Computed values

Compound  Space group  Method  Volume [Å³/atom]  measured
Mg3Rh4Sb  R-3m  r2SCAN meta-GGA  15.1  -
V3Rh5  Amm2  r2SCAN meta-GGA  13.5  -
TmZr2Sn  Cmcm  r2SCAN meta-GGA  25.1  -
CuZnGaSe3  Cm  r2SCAN+rVV10  21.9  -
RbRhBi3  P21/m  r2SCAN+rVV10  32.5  -
Ti2VIn  Cmcm  r2SCAN meta-GGA  17.7  -
Sc7Ru2Te2  Imm2  HSE06 hybrid DFT  21.9  -
MoTcB  Cmcm  r2SCAN meta-GGA  11.7  -
WMoSi4  P4/mmm  r2SCAN meta-GGA  13.4  -
BaGe7N10  Pc  GGA-PBEsol  14.0  -
Ag2TeS  Cmc21  r2SCAN+rVV10  24.2  -
K2CuVS4  Fddd  r2SCAN meta-GGA  24.7  -
TlPdF6  C2/c  r2SCAN+rVV10  13.8  -
CaPdIn2  Cmcm  r2SCAN meta-GGA  22.7  -
Ca2TiRuO6  P21/c  r2SCAN meta-GGA  11.2  -
In3AlP4  P-43m  r2SCAN+rVV10  24.1  -
HfSnO4  P2/c  PBE0  12.1  -
Hf2Sb3Te  Pnnm  r2SCAN+rVV10  24.4  -
Li3Sr3Ag  Imm2  r2SCAN meta-GGA  34.6  -
Ce2Co2Ge2C  C2/m  r2SCAN meta-GGA  17.3  -
Ti3InO  Cmcm  r2SCAN meta-GGA  14.9  -
Hf2ZrSnN  Cmcm  r2SCAN meta-GGA  17.8  -
half-Heusler ThRhSb  -  HSE06 hybrid DFT  24.7  -
KPd2Se3  R-3m  r2SCAN meta-GGA  25.5  -
Na2HgGeTe4  I-4  r2SCAN meta-GGA  36.3  -
NaAgGa2O4  I-4  r2SCAN meta-GGA  13.2  -
ZnAl2  P-3m1  r2SCAN meta-GGA  15.5  -
Tb2O2Se (terbium oxide selenide)  P-3m1  r2SCAN+rVV10  17.3  -
In2TeO6  P321  r2SCANh  12.2  -
CrTa2O6  P42/mnm  r2SCAN meta-GGA  11.2  volume = 11.64 Å³/atom (diffraction)
Sm3WO6Cl3  P63/m  r2SCAN+rVV10  14.7  -
Mg2CdSe3  Cc  r2SCAN+rVV10  26.8  -